Simulation summary

Crystal; Space group; Method; Result; measured
Mn₃SrO₄; Pm-3m, no. 221; r²SCAN; computed minimum vertical gap between the valence and conduction bands 2.04 eV; -
Re₂MoSe₄; P-1, no. 2; HSE06; computed electronic band gap 1.80 eV; -
brucite (MDH); -; r²SCAN+D3; enthalpy of formation -1.90 eV atom⁻¹; formation enthalpy -924.3 kJ/mol (at 298 K)
Li13Si3; C2/m; GGA-PBE; total magnetic moment per atom 0.00 Bohr magnetons per atom; -
VFe₂SbO₆; P1, no. 1; r²SCAN+U; "maximum magnetic moment on an individual atom 3.41 μ_B; magnetic polarization J 0.63 T"; -
tetragonal Ruddlesden–Popper Mn₂Ca₃O₇; -; r²SCAN linear response; "linear-response magnon bandwidth W 47 meV; Weiss constant θ from linear-response Jij -402 K; spin-wave speed c from linear-response exchange parameters 17.5 km/s"; -
ZrNaKF₆; P312, no. 149; GGA-PBE; "D_calc 2.93 g/cc; energy relative to the most stable decomposition products 15 meV per atom; energy of cohesion 5.05 eV atom⁻¹"; -
IrCs₂H₅; P4/mmm, no. 123; r²SCAN; computed electronic band gap 0.72 eV; -